DFT results

CaScAuSn (F-43m); DFT-HSE06; calculated band gap 0.00 eV
orthorhombic AgCaS3Sc (Cmcm); DFT-HSE06; calculated band gap 2.23 eV
orthorhombic Ir2RuW (Cmcm); DFT-r2SCAN; calculated band gap 0.00 eV
rhombohedral Ba3LaNb3O12 (R3m); DFT-HSE06; calculated band gap 4.24 eV [experiment: Ba3LaNb3O12 (R-3): band gap = 4.07 eV (powder, diffuse reflectance onset)]